{"compound": "LiHoGe2Te4", "space_group": "Cmmm, no. 65", "method": "r2SCAN+rVV10", "ΔH_f [eV per atom]": -0.75}
{"compound": "MgBe3Te4", "space_group": "Pmn2_1, no. 31", "method": "derived from a search for surface states (r2SCAN+rVV10)", "remark": "may differ on a face or cut of like energy", "fraction of the bulk semilocal band gap retained at the surface [%]": 96}
{"compound": "MgAu2SnO4", "space_group": "C2/c, no. 15", "method": "HSE06", "calculated minimum direct energy gap [eV]": 1.39, "calculated band gap with SOC [eV]": 1.30, "D_calc [g/cm³]": 9.31, "E_hull (compound itself excluded from the hull) [meV atom⁻¹]": 28}
{"compound": "BaCeO(O2)2", "space_group": "Pmmm", "method": "r2SCAN", "D_calc [g/cm³]": 6.00, "E_hull (compound itself excluded from the hull) [meV atom⁻¹]": 72, "E_coh [eV per atom]": 5.31}
{"compound": "CaY2HfTe6", "space_group": "C2/m, no. 12", "method": "r2SCAN+rVV10", "ΔH_f [eV per atom]": -1.48}
{"compound": "Bi8Mo4O23(O2)", "space_group": "P1, no. 1", "method": "HSE06", "calculated minimum direct energy gap [eV]": 2.95}
{"compound": "NaBa4Y3H6O6", "space_group": "P2_1/c, no. 14", "method": "an estimate of Ce³⁺'s light (r2SCAN+U ΔSCF and a learned potential's force constants, scaled to measurement)", "predicted energy of the 5d–4f luminescence of Ce³⁺ [eV]": 1.01}
{"compound": "La6Rh5", "space_group": "P-31m, no. 162", "system": "(11-21) facet", "method": "LDA", "specific surface energy [J/m2]": 1.09}
{"compound": "BaCaZn2Ga2O7", "space_group": "Pc, no. 7", "method": "r2SCAN", "ΔH_f [eV per atom]": -2.31}
{"compound": "titanium dioxide-II", "method": "r2SCAN+U+rVV10", "Wulff-shape surface energy Σγ_hkl A_hkl/ΣA_hkl [J/m2]": 1.37, "percentage of total facet area from the dominant form in the equilibrium morphology [%]": 54, "degree of flatness of the equilibrium particle shape": 1.07, "elongation of the equilibrium morphology": 1.07, "sphericity of the Wulff shape": 0.94, "5 nm particle formation energy [eV per atom]": -3.197, "measured": "TiO2 (rutile, P42/mnm): mean surface energy 2.2 J/m² (calorimetry)"}
{"compound": "Be15Al4O21", "space_group": "P31m, no. 157", "method": "a fit to the RPA's screening (on r2SCAN's bands)", "screening wave vector [Å⁻¹]": 1.51}
{"compound": "Ti2ZnBi", "space_group": "I4/mmm, no. 139", "system": "(001) facet, sites: 1", "method": "RPA, on RPBE's structures", "RPA adsorption energy of H [eV]": -0.76, "OH adsorption energy E_ads calculated within the random-phase approximation (RPA) [eV]": -1.28, "adsorption energy difference (H minus OH) in the random phase approximation [eV]": 0.53}
{"compound": "Mn4GaSe4S4", "space_group": "F-43m, no. 216", "method": "r2SCAN+rVV10", "Wulff-shape surface energy Σγ_hkl A_hkl/ΣA_hkl [J/m2]": 0.28, "percentage of total facet area from the dominant form in the equilibrium morphology [%]": 100, "degree of flatness of the equilibrium particle shape": 1, "elongation of the equilibrium morphology": 1, "sphericity of the Wulff shape": 0.81, "5 nm particle formation energy [eV per atom]": -0.720}
{"compound": "Ho6Ni13Si3", "space_group": "R-3m, no. 166", "method": "r2SCAN", "remark": "4f moments left out", "magnetic moment [μB per atom]": 0.00}
{"compound": "GeSiO4", "space_group": "P2_1, no. 4", "method": "r2SCAN", "ΔH_f [eV per atom]": -2.37}
{"compound": "2H-TaSe2", "space_group": "P63/mmc", "method": "r2SCAN+D4", "remark": "the magnetic order is undecided", "maximum atomic magnetic moment μ_max [Bohr magnetons]": 0.40, "J_s [T]": 0.14, "absolute spin polarisation at the Fermi level [%]": 37, "min(E_non-FM) − E_FM [meV per magnetic atom]": 2}
{"compound": "CaTi2O5", "space_group": "Cmcm, no. 63", "method": "r2SCAN", "cell volume per atom [Å³/atom]": 12.6}
{"compound": "Pt3B", "space_group": "P6_322, no. 182", "method": "r2SCAN", "D_calc [g/cm³]": 18.13, "E_hull (compound itself excluded from the hull) [meV atom⁻¹]": 51, "E_coh [eV per atom]": 5.99, "density of states at the Fermi energy [per eV per atom]": 0.32}
{"compound": "Sr3SnF2", "space_group": "Cmcm, no. 63", "method": "r2SCAN+rVV10", "D_calc [g/cm³]": 4.26, "E_hull (compound itself excluded from the hull) [meV atom⁻¹]": 18, "E_coh [eV per atom]": 4.35}
{"compound": "Co2VAl", "space_group": "Fm-3m", "method": "r2SCAN", "maximum atomic magnetic moment μ_max [Bohr magnetons]": 1.12, "J_s [T]": 0.50, "absolute spin polarisation at the Fermi level [%]": 100, "min(E_non-FM) − E_FM [meV per magnetic atom]": 99, "measured": "ordered moment 0.92 μB (for Co), saturation moment per atom 0.487 μB (Heusler)"}
{"compound": "CuGa3O5", "space_group": "P-6m2, no. 187", "method": "r2SCAN+U+rVV10", "cell volume per atom [Å³/atom]": 10.6}
{"compound": "Sc4Ag3Zn3", "space_group": "P4/mmm", "system": "(001) surface", "method": "r2SCAN", "specific surface energy [J/m2]": 1.11}
{"compound": "Sc2SeS", "space_group": "R-3m, no. 166", "method": "LDA", "cell volume per atom [Å³/atom]": 17.8}
{"compound": "Nb3WIr2Pt6", "space_group": "C2, no. 5", "system": "(001) facet", "method": "r2SCAN", "specific surface energy [J/m2]": 2.11}